First-principles data

- RuRh (R-3m, rhombohedral): DFT-r2SCAN ρλ figure of merit for basal-plane transport 3.833 10⁻¹⁶ Ω m², ρλ along the c-axis 4.790 10⁻¹⁶ Ω m²
- Rh2AlZn (P4/mmm, tetragonal): DFT (LDA) near-Fermi-level density of states (DOS, window half-width ≈ 0.4 eV) 0.319 states/eV per atom, energy relative to the composition-weighted average of RhZn and RhAl in their Pm-3m forms -49.75 meV atom⁻¹
- NaLi2Sb (Fm-3m, cubic): DFT (LDA) E_form -0.63 eV atom⁻¹
- tetragonal calcium dicarbide, -3% uniaxial deformation along [110]: PET-OMat-S (machine-learned potential) mean atomic volume 15.8 A^3/atom [lab value: unstrained CaC2 (P-1): volume 16.32 Å³/atom (diffraction)]
- LuRh3B (Pm-3m): DFT (LDA) mean atomic volume 13.7 A^3/atom [lab value: volume 13.99 Å³/atom (diffraction)]
- ordered Cd0.5Hg0.5Se (P-4m2, tetragonal): DFT (LDA) shear sound speed (polycrystalline) 1.471 km/s, θD from the mean sound velocity 163.3 K
- ordered Ge0.75Sn0.25 (P-4m2, tetragonal): DFT-PBEsol K0 59 GPa
- TiCuAl2 (P3m1, trigonal): DFT-PBEsol (remark: without LO-TO splitting) highest phonon wavenumber at q = 0 (without LO–TO splitting) 322 cm^-1
- hexagonal trilithium phosphide, +1% biaxial strain parallel to (11-20): DFT-PBEsol average electron effective mass 0.29 m₀
- WNbCSi (Pmm2, orthorhombic), same cell size and shape as WMoCSi: DFT-r2SCAN average nearest-neighbor distance ⟨dNN⟩ 2.280 Å, average distance from the Nb site to its 2 nearest neighbors 2.227 Å
- ordered Sc0.5In0.5N (P3m1, trigonal): PET-OMat-S (machine-learned potential) K0 128 GPa
- γ-titanium monoaluminide (P4/mmm, tetragonal), superlattice with a 1 + 1 repeat: DFT-PBEsol (remark: doubtful) c-axis resistivity due to electron-phonon scattering at 300 K 30.85 μΩ cm, λep 0.434 [lab value: TiAl (phase not stated): resistivity 48.5 μΩ cm (fused sample)]
- wurtzite boron nitride, at 6 gigapascals: DFT-PBEsol mean atomic volume 5.8 A^3/atom [lab value: BN (F-43m) at ambient pressure: volume 5.91 Å³/atom (diffraction)]
- Pd2Cd3 (P-3m1, trigonal): rev-vdW-DF2 lowest Γ-point phonon frequency excluding acoustic modes (imaginary reported as negative) 83.12 cm^-1
- AlB2-type scandium diboride: DFT-r2SCAN near-Fermi-level density of states (DOS, window half-width ≈ 0.2 eV) 0.281 states/eV per atom, average band velocity magnitude at EF 6.309 10⁵ m/s, unscreened plasma energy averaged over polarisation directions 5.569 eV, ab-plane unscreened plasma frequency 5.698 eV, intraband plasma frequency ωp (E ∥ c) 5.303 eV, direction-averaged ρλ 10.62 10⁻¹⁶ Ω m²
- full-Heusler LiPd2Si: DFT (LDA) mean atomic volume 12.3 A^3/atom